Simulation summary

formula; space group; system; method; remark; result; measured
cassiterite (tin dioxide); -; -3% equibiaxial strain in (110), other strain components zero; RS-DDH; -; calculated E_g 4.2 eV; unstrained SnO2 (P42/mnm): band gap 3.5 eV (approximate)
cesium rubidium silver antimonide (CsRbAgSb); Ama2; -1.5% biaxial strain parallel to (001); DFT-r2SCAN; -; "lowest ω_opt(Γ) (< 0 if imaginary) 34.88 cm⁻¹; mean electronic dielectric constant ε_∞ 6.147; isotropically averaged refractive index n(λ → ∞) 2.479"; -
Rb2AuCuSe2; C2/m; +2% uniaxial strain along [100], other dimensions held; DFT-HSE06; -; calculated lowest direct bandgap 2.377 eV; -
SrTiIrIn intermetallic; F-43m; -; N12; doubtful; "mean electronic dielectric constant ε_∞ 34.07; isotropically averaged refractive index n(λ → ∞) 5.837"; -
ordered ZrS0.5Se0.5Te; P3m1; -; r2SCAN+D3(BJ); -; V/N 27 Å3/atom; -
scandium nickel rhodium boride (Sc2Ni3Rh3B4); Cmmm; -; HISS; -; "transverse elastic wave velocity in the polycrystal 4.205 km s⁻¹; Θ_D (elastic) 619.8 K"; -
vanadium palladium nickel germanide (VPdNi2Ge2); P4mm; -; SCAN; doubtful: it includes the strain energy of another functional's geometry; enthalpy of formation -0.4 eV atom⁻¹; -
ordered Ba0.5Sr0.5In0.25Ga0.75Al; I4mm; [110], [001] shear strain component = +1.5%; DFT-r2SCAN; -; "mean nearest-neighbour (NN) spacing 2.939 Å; distance from indium to the closest atom in its first coordination shell 2.866 Å; first-shell In bond distance (max.) 2.881 Å"; -
ordered Ba0.5Sr0.5AgSb; P-3m1; -; DFT-r2SCAN; doubtful: the gap is so narrow that the bands may be inverted; average electron effective mass 0.29 mₑ; -
VMo2SiC4; P3m1; -; DFT-PBEsol; doubtful: two programs disagree under PBEsol; "second-order elastic constant C11 340.0 GPa; second-order elastic constant C12 234.2 GPa"; -
Ti2CoAl3 intermetallic; R-3m; with the lattice vectors of Ti2AgAl3; TPSS; -; density of states within about 0.2 eV of the Fermi energy 1.115 states/eV per atom; -
ScZr2 intermetallic; I4/mmm; -; MACE-MPA-0 (machine-learned potential); -; "second-order elastic constant C44 47.23 GPa; Voigt-Reuss-Hill Poisson ratio ν_VRH 0.292; polycrystalline P-wave velocity 4.318 km s⁻¹; transverse elastic wave velocity in the polycrystal 2.342 km s⁻¹; Θ_D (elastic) 272.1 K"; -
ordered Mg0.6Zn0.4Se; I-4m2; +3% strain along [110], no Poisson relaxation; TM; -; calculated lowest direct bandgap 2.091 eV; -
calcium cadmium zinc telluride (CaCd2ZnTe4); I-4; -; PET-MAD-S 1.6 (machine-learned potential); -; "lowest ω_opt(Γ) (< 0 if imaginary) 41.64 cm⁻¹; κ_l,avg (300 K) 2.613 W/m·K; phonon thermal conductivity κ_ph in the plane normal to c at 300 K 2.769 W/m·K; lattice thermal conductivity parallel to c (300 K) 2.301 W/m·K; direction-averaged lattice contribution to the thermal conductivity at 300 K with every element isotopically pure 2.642 W/m·K"; -
rubidium cadmium phosphide (RbCdP); P6_3/mmc; -; DFT-PBEsol; -; "second-order elastic constant C33 37.31 GPa; second-order elastic constant C44 13.93 GPa; Voigt-Reuss-Hill Poisson ratio ν_VRH 0.235; polycrystalline P-wave velocity 3.737 km s⁻¹; transverse elastic wave velocity in the polycrystal 2.199 km s⁻¹; Θ_D (elastic) 235.3 K"; -
Sr2Pd intermetallic; Fm-3m; -; DFT-PBEsol; without LO-TO splitting; highest optical phonon frequency at Γ 130 cm⁻¹; -
ordered Zr0.5Hf0.5S1.5Te0.5; P3m1; -; r2SCAN+rVV10+SOC; -; density of states within about 0.2 eV of the Fermi energy 0.219 states/eV per atom; -
ScTi2Si2; P4/mbm; -; DFT-HSE06; -; density of states within about 0.2 eV of the Fermi energy 0.757 states/eV per atom; -
BTaO4; F-43m; -; HSE06+BSE; -; "binding energy E_bind of the lowest momentum-direct exciton 1.861 eV; E_opt (first bright exciton) 4.822 eV; index of refraction at 589 nm (excitons included) 1.680"; -
ordered In0.6Al0.4P0.6Sb0.4; Imm2; -; DFT-HSE06; -; ω_max(Γ) of the simulation cell 411.3 cm⁻¹; -
ordered Ga0.75Al0.25P0.5As0.5; Pmm2; -; GW (G0W0 from HSE06); -; calculated E_g 2.1 eV; -
YRuPO; P4/nmm; -; DFT-HSE06; doubtful: it includes the strain energy of another functional's geometry; enthalpy of formation -2.2 eV atom⁻¹; -
ordered In1.5Al0.5O3; P-6m2; -0.8% uniaxial strain parallel to [11-20]; DFT-PBEsol; -; "energy difference ΔE with respect to the unstrained lattice 0.408 meV per atom; uniaxial stress (+ tensile, − compressive) -1.203 GPa"; -
Na2NbO3F; I4mm; -; DFT-r2SCAN; -; V/N 13 Å3/atom; -
YAg4In intermetallic; F-43m; -; revTPSS; -; calculated E_g 0.0 eV; -
LiNbOsPb; F-43m; -; MACE-MPA-0+D3(BJ) (machine-learned potential); -; lowest ω_opt(Γ) (< 0 if imaginary) 142.9 cm⁻¹; -
CsCl-type ruthenium aluminide; -; -; vdW-DF3-opt1; -; calculated E_g 0.0 eV; band gap 0 eV (metallic, no gap)
Ba3NF3; Pm-3m; -; PET-MAD-S 1.6 (machine-learned potential); -; compression modulus 52 GPa; -
Ge6SiC; R3m; +1% uniaxial strain along [0001], other dimensions held; r2SCAN+rVV10; -; calculated E_g 0.0 eV; -
Ti3TaIn2 intermetallic; P4/mmm; -; DFT (LDA); doubtful: it includes the strain energy of another functional's geometry; enthalpy of formation -0.2 eV atom⁻¹; -
ScSnTe; P4/nmm; at 4 GPa; DFT-PBEsol; -; density of states within about 0.2 eV of the Fermi energy 0.480 states/eV per atom; -
Al5P4As; I-4m2; -3.6% uniaxial strain along [100]; PET-OMAD-S (machine-learned potential); -; "energy difference ΔE with respect to the unstrained lattice 10.02 meV per atom; uniaxial stress (+ tensile, − compressive) -4.237 GPa"; -